Simulation summary

| crystal | symmetry | case | functional | remark | result | experiment |
|---|---|---|---|---|---|---|
| BaSr₂Ru₃O₉ | P4/mmm | - | PBEsol | doubtful | net magnetization 0.3 Bohr magnetons per atom | - |
| beta-PtO₂ | Pnnm | - | PET-OMat-S (machine-learned potential) | without LO-TO splitting | highest phonon wavenumber at q = 0 (without LO–TO splitting) 660 1/cm | PtO2 (α, P-3m1): highest zone-centre phonon 560 cm⁻¹ (Eg, highest of Raman-active modes only, Raman scattering) |
| chalcopyrite AgGaSe₂ | - | +1.6% uniaxial strain along [100] | PBE0@PBE | - | calculated minimum direct band gap 1.895 eV | unstrained AgGaSe2 (I-42d): band gap 1.81 eV (298 K, direct) |
| ZnSiN2 | R3m | +0.5% biaxial strain in the (0001) plane | rSCAN | - | calculated VBM–CBM gap 1.0 eV | - |
| ordered PtNiGe₀.₅Si₁.₅ | Pm | - | LDA | - | DOS within ~0.2 eV of EF 0.353 states/eV per atom | - |
| RuCoNiAl6 | Imm2 | - | PBE | doubtful: it includes the strain energy of another functional's geometry | E_f -0.3 eV atom⁻¹ | - |
| WMoO6 | P4/mmm | - | LDA (VWN) | doubtful | DOS within ~0.2 eV of EF 0.088 states/eV per atom | - |
| Ta₂NbC₃ | Immm | -2.4% uniaxial strain along [100] | PBEsol | - | lattice constant a 3.068 angstrom; b-axis lattice constant 4.459 angstrom; cell length c 9.519 angstrom; ρ_calc 12.52 g cm⁻³; ⟨dNN⟩ 2.203 angstrom; shortest Ta–neighbor distance in the first coordination shell 2.198 angstrom | - |
| Ba₂MnHgS₄ | P4/mmm | spins ferromagnetic | PBE | - | atomic volume 30 A^3/atom | - |
| NaFeAs | P4/nmm | -1% uniaxial strain along [001] | PET-OMat-S (machine-learned potential) | - | E_strained − E_unstrained 0.178 meV/atom; uniaxial stress (tension positive) -0.308 GPa | - |
| CsNaMnH₆ | F-43m | - | PBE | without LO-TO splitting | highest phonon wavenumber at q = 0 (without LO–TO splitting) 1676 1/cm | - |
| Cs5Cl3Br2 | Cmmm | +1% uniaxial strain along [010] | PBEsol | - | hole conductivity effective mass (directional harmonic mean) 1.206 m₀; E_strained − E_unstrained 0.218 meV/atom; uniaxial stress (tension positive) 0.232 GPa | - |
| rhombohedral MoS₂ | - | +2.4% uniaxial strain along [11-20] | LDA | - | atomic volume 17 A^3/atom | unstrained MoS2 (R3m): volume 17.73 Å³/atom (diffraction) |
| La₃YO₆ | P3m1 | - | PBE | - | E_f -3.4 eV atom⁻¹ | - |
| SnCdSSe | R3m | on the lattice of SnGeSSe | r²SCAN | without LO-TO splitting | highest phonon wavenumber at q = 0 (without LO–TO splitting) 203 1/cm | - |
| ordered Mg₀.₂Zn₀.₈O | C2/m | -0.5% biaxial strain in the (001) plane | rigid-ion Morse (force field) | - | E_strained − E_unstrained 0.538 meV/atom; average in-plane normal stress (+ tensile, − compressive) -1.892 GPa | - |